DFT results

MgI2(01-11) covered by Al(111), lattice match 4 / r2SCAN+rVV10 with HSE06 band edges (remark: this method failed a lab check: a barrier's change between two metals on one substrate) / electron Schottky barrier: 1.81 eV / hole Schottky barrier: 2.33 eV
film of hexagonal Si3N4(10-10) on KNbO3(010) / r2SCAN+rVV10 with HSE06 band edges / valence-band offset (Si3N4 minus KNbO3): 1.64 eV / conduction-band offset (Si3N4 minus KNbO3): 4.14 eV
In2Se3-oct/SnS2 vdW heterojunction / HSE06 with r2SCAN's spin-orbit shift / theoretical band gap of SnS2: 2.46 eV / theoretical band gap of In2Se3-oct: 1.50 eV
La3CuO6 (P2/m) / r2SCAN+U / volume per atom: 14.9 Å3/atom
Mo(100)/YPO4(110) junction / r2SCAN+rVV10 (remark: this method failed a lab check: work of separation) / separation work: 1.36 J m⁻²
P4/mmm FePd(100) on Fm-3m SrO(100), fit 2 / r2SCAN+rVV10 (remark: this method failed a lab check: work of separation) / separation work: 1.50 J m⁻²
PdCoO2(01-15)/Ti2AlC(0001) junction / r2SCAN+rVV10 / separation work: 5.14 J m⁻² / minimum interfacial distance: 1.91 Å / Φ(PdCoO2) − Φ(Ti2AlC): 0.867 eV
Fm-3m NaH(100) on C2/m In2Ge2O7(010) / r2SCAN+rVV10 with HSE06 band edges / valence-band offset (NaH minus In2Ge2O7): 2.36 eV / conduction-band offset (NaH minus In2Ge2O7): 3.38 eV
WC-type niobium nitride (P-6m2, No. 187) / r²SCAN / volume per atom: 10.9 Å3/atom [measured: volume = 10.44 Å³/atom (diffraction)]
film of LiBr(100) on BaO2(001), lattice match 2 / r2SCAN+rVV10 with HSE06 band edges / valence-band offset (LiBr minus BaO2): -0.941 eV / conduction-band offset (LiBr minus BaO2): 1.33 eV
LaPb3(100)/CaO(100) junction / r2SCAN+rVV10 / minimum interfacial distance: 2.66 Å / dipole-induced potential shift at the interface: 1.86 eV
film of LiBr(100) on K2Se(111) / r2SCAN+rVV10 with HSE06 band edges / valence-band offset (LiBr minus K2Se): -3.20 eV / conduction-band offset (LiBr minus K2Se): -0.0301 eV